Q: What does DFT-r2SCAN give for Pd8Sb (I4/mmm, No. 139)?
A: The E_form is -0.21 eV atom⁻¹.

Q: What does DFT-r2SCAN give for CaAgSF (Ibca)?
A: The cell volume per atom is 17.3 Å^3/atom.

Q: What does RPBE give for the AcGe2Pd2 (103) surface (I4/mmm, No. 139) (remark: on (103), nearest to Ge)?
A: The RPBE activation energy for H2 dissociation from the gas phase is 0.48 eV, the DFT-RPBE transition state energy for dissociative chemisorption of H2 is 0.48 eV and the DFT-RPBE energy of side-by-side H2 dissociation products is 0.25 eV.

Q: What does RPBE give for the Ni2PbSbTb2 (001) surface (P-4m2, No. 115)?
A: The DFT-RPBE energy of side-by-side CH4 dissociation products is 0.85 eV.

Q: What does QSGW give for Bi2O6TiZn (I4mm, No. 107)?
A: The minimum direct band gap (QSGW) is 4.66 eV.

Task: estimate the VASP (PBEsol with hybrid band edges) result for BP, doped with 10^19.1 cm⁻³ Be, grown at 1100 °C with anion share 0.7 (remark: in holes, at the solubility limit).
Answer: log₁₀ of the upper limit on doping in cm⁻³ 18.38

In experiments on C2K2MgO6 (R-3m), the density is 2.671 g/cm³ (single crystal).
Q: What does HSE06+D3 give for C2K2MgO6 (R-3m, No. 166)?
A: The calculated E_g (direct) is 6.25 eV, the calculated density is 2.86 g/cm^3 and the energy relative to competing phases is -13 meV/atom.

Task: estimate the VASP (PBE) result for Cu on Pd(100) at −2% strain, at 450 K and 0.5 ML/s.
Answer: diffusion barrier on the terrace 0.631 eV, log10 of the number of islands per cm² 12.27, seed-layer fraction not covered at 1 monolayers 0.698 % and share of atoms swapped into the seed layer 0.1 %

Task: estimate the DFT-HSE06 result for LuPoRh (F-43m, No. 216).
Answer: calculated electronic band gap 0.00 eV

Q: What does our DFT code (r²SCAN) give for GaN grown in a hydrogen ambient (10^0 bar, 1050 °C, anion share 1) with Mg at a doping level of 10^15.3 cm⁻³ and given a post-growth anneal at 650 °C (remark: hydrogen from H2 or its compound with the anion, whichever gives it the lower chemical potential)?
A: The Fermi level E_F at T = 300 K is 0.282 eV and the acceptor ionisation energy is 0.218 eV.

Measurements on LaGaO3 (orthorhombic perovskite, Pnma) find a band gap of 4.4 eV. Measurements on LaGaO3 (perovskite, Pnma) find a density of 7.208 g/cm³ (from unit-cell volume).
Task: estimate the DFT-HSE06 result for rhombohedral LaGaO3 (R-3c).
Answer: calculated E_g (direct) 5.62 eV, calculated density 7.25 g/cm^3 and energy relative to competing phases 12 meV/atom

Q: What does the study of doping limits (r²SCAN+rVV10, against HSE06's band edges) give for ClGaTe (Pnnm, No. 58)?
A: The p-type doping limit relative to the valence band maximum is 0.33 eV, the upper limit of the Fermi level under n-type doping, measured down from the CBM is 0.49 eV and the max(n-type doping limit below CBM, p-type doping limit above VBM) is 0.49 eV.

Experimentally, GeSe (Pnma) has a volume of 22.57 Å³/atom (diffraction).
Q: What does vdW-DF3-opt2 give for orthorhombic GeSe?
A: The cell volume per atom is 23.3 Å^3/atom.

In the lab, B2Rh2Sr (Fddd) shows a volume of 15.02 Å³/atom (diffraction).
Q: What does DFT-r2SCAN give for B2Rh2Sr (Fddd, No. 70)?
A: The cell volume per atom is 15.1 Å^3/atom.

Q: What does the study of a defect (r²SCAN+rVV10, against HSE06's band edges) give for H in an interstitial position (H_i) in BiCa2I (I41/amd, No. 141)?
A: The defect formation enthalpy at mid-gap E_F under the growth conditions most favourable to the defect is 1.39 eV and the H⁺ interstitial formation energy at the valence band edge is 0.75 eV.

Q: What does DFT-PBE give for IrLaSn (P-62m, No. 189)?
A: The E_form is -0.80 eV atom⁻¹.

Q: What does r²SCAN with independent particles and HSE06's gap, at 589 nm give for Al3BC3 (P63/mmc, No. 194) (gap: HSE06, wavelength: 589, thickness: 500)?
A: The real part of the refractive index at 589 nm (provided the direct gap exceeds the photon energy) is 2.53 and the refractive-index anisotropy Δn at 589 nm (when below the direct energy gap) is 0.569.

Task: estimate the DFT-r2SCAN result for 2H-AlAuO2.
Answer: cell volume per atom 11.1 Å^3/atom

Q: What does DFT-r2SCAN give for B2Ir3Sc (P6/mmm, No. 191)?
A: The E_form is -0.69 eV atom⁻¹.

Task: estimate the PBE0 result for I6LaLi3 (C2/m, No. 12).
Answer: DFT-PBE0 energy gap E_g 4.76 eV

When KS2Tb (R-3m) is measured, the volume is 25.94 Å³/atom (295 K, diffraction).
Q: What does DFT-r2SCAN give for KS2Tb (R-3m, No. 166)?
A: The cell volume per atom is 26.1 Å^3/atom.

Task: estimate the DFT-r2SCAN result for F6MgNb (P4/m, No. 83) (remark: the magnetic order is undecided).
Answer: largest site-resolved magnetic moment 0.49 μB, spontaneous magnetization 0.10 T, abs(P(E_F)) 100 % and energetic preference for ferromagnetism over the lowest-lying alternative ordering 1 meV per magnetic atom

Task: estimate the VASP (PBEsol with hybrid band edges) result for GeO2 grown in a hydrogen ambient (10^0 bar, 900 °C, anion share 1) with Ga at a doping level of 10^16 cm⁻³ and given a post-growth anneal at 900 °C (remark: hydrogen from H2 or its compound with the anion, whichever gives it the lower chemical potential).
Answer: acceptor ionisation energy 0.178 eV

Q: What does DFT-r2SCAN give for Na3O4V (Pnma, No. 62)?
A: The electron polaron level depth (E_CBM − ε_pol) is 1.89 eV, the E_ST (electron) is 0.85 eV and the depth of the small electron polaron state localised on vanadium is 1.89 eV.